Simulation summary

Q: What does Tersoff (force field) give for Ge (Ia-3)?
A: The volume is 21.0 Å³ per atom.
Experimentally, Ge (Fd-3m) has a volume of 22.64 Å³/atom (298 K, diffraction).

Q: What does rev-vdW-DF2 give for Sc2Ge2SeS4 (P3m1)?
A: The density is 3.864 g/cm3, the average nearest-neighbor distance is 2.629 angstrom, the a-axis lattice constant is 3.784 angstrom, the lattice parameter c is 15.33 angstrom, the Se–neighbour distance averaged over the 3 closest atoms is 2.595 angstrom and the S–neighbour distance averaged over the 3 closest atoms is 2.650 angstrom.

Task: estimate the GGA-PBEsol result for SiGe7 (P-43m).
Answer: volume 22.6 Å³ per atom

Q: What does GGA-PBEsol give for SnGe2SiO8 (Cmm2)?
A: The a-axis lattice constant is 6.241 angstrom, the unit cell dimension b is 6.355 angstrom and the lattice parameter c is 5.858 angstrom.

Task: estimate the PBE+D3(BJ) result for a sheet of BeSiCTe (R3m) (4 layers) (remark: doubtful).
Answer: electron work function 4.93 eV

Q: What does DFT-LDA give for the (110) surface of chalcopyrite CuInS2 (I-42d) (9.9 Å film)?
A: The ionization potential (IP) is 5.39 eV.
Experiment gives CuInS2 (I-42d) an ionisation energy of 5.05 eV.

Task: estimate the GGA-PBEsol result for the (11-20) facet of EuGe2-type calcium disilicide (t_film = 11.6 Å).
Answer: average DOS within approximately ±0.2 eV of the Fermi level 0.220 states/eV per atom

Task: estimate the GGA-PBEsol result for the Sb_Zn defect in defect chalcopyrite zinc thiogallate (on 1 of 5 sublattice sites).
Answer: total spin moment m_s of the cell 0.996 Bohr magnetons and maximum atom-resolved spin moment 0.219 Bohr magnetons

Task: estimate the r²SCAN result for KRb2Bi (F-43m).
Answer: m_e* 0.10 m_e

Task: estimate the GGA-PBEsol result for SnGe2Si3N8 (Pm).
Answer: calculated largest gap near E_F 2.529 eV and calculated energy of the lowest unoccupied state relative to the highest occupied state 2.529 eV

Q: What does GGA-PBE give for the (100) facet of IrCo2Ni (P21/m) (t_film = 15.4 Å)?
A: The γ_surf is 2.52 J/m2.

Task: estimate the DFT-LDA result for the C_N^{×} defect (site 2 of 2) in Ti5CN4 (C2/m) (30 atoms per supercell, pure elements as reference) (remark: doubtful: it includes the strain energy of another functional's geometry).
Answer: formation energy 2.38 eV